## W2MoSi6 in Fmmm
DFT-PBE results
Voigt–Reuss–Hill shear modulus: 187.0 GPa
aggregate Young's modulus Y (VRH): 434.4 GPa

## ZrO2 in P42/nmc, (100) surface, 9.1 Å film
DFT-HSE06 results
electron affinity (EA): 1.71 eV
experiment: ZrO2 (phase not stated): electron affinity 2.4 eV

## lithium hexafluorotitanate in P42/mnm
SevenNet-l3i5 (machine-learned potential) results
V/N: 11.2 Å³/atom
experiment: volume 10.64 Å³/atom (diffraction)

## GeSb2Se4 in R3m
vdW-DF-cx results
V/N: 25.3 Å³/atom

## NbMoSe4 in P-6m2, vanadium dopant on a Mo site, 1 out of 4
r2SCAN+D3(BJ) results
remark: doubtful: the cells may differ in a second way, such as a distortion that only some of them made, so their differences needn't come from the stated change
electronic density of states near the Fermi level (within about 0.4 eV): 0.475 states/eV per atom

## Zr3PtS4Te4 in Pm, Br_S (site 1 of 4), 1 out of 8
MACE-MPA-0 (machine-learned potential) results
remark: doubtful: it includes the strain energy of another functional's geometry
ΔE_sub: -0.35 eV

## MgCdSi2As4 in I-4, Sn_As, 1 out of 20
DFT-PBE results
remark: doubtful: it includes the strain energy of another functional's geometry
ΔE_sub: 1.58 eV

## Nb2WMo2 in C2/m, (100) surface, 13.0-Å-thick slab
DFT (LDA) results
electronic density of states near the Fermi level (within about 0.2 eV): 0.650 states/eV per atom